DFT results

Calculations on orthorhombic yttrium indium oxide with optB86b-vdW yield a calculated band gap of 2.83 eV. Experimentally, YInO3 (P63cm) has a band gap of 3.8 eV (powder, diffuse reflectance edge).
Calculations on Ba2O6PdZr [Fm-3m] with DFT-HSE06 yield a calculated band gap of 2.68 eV.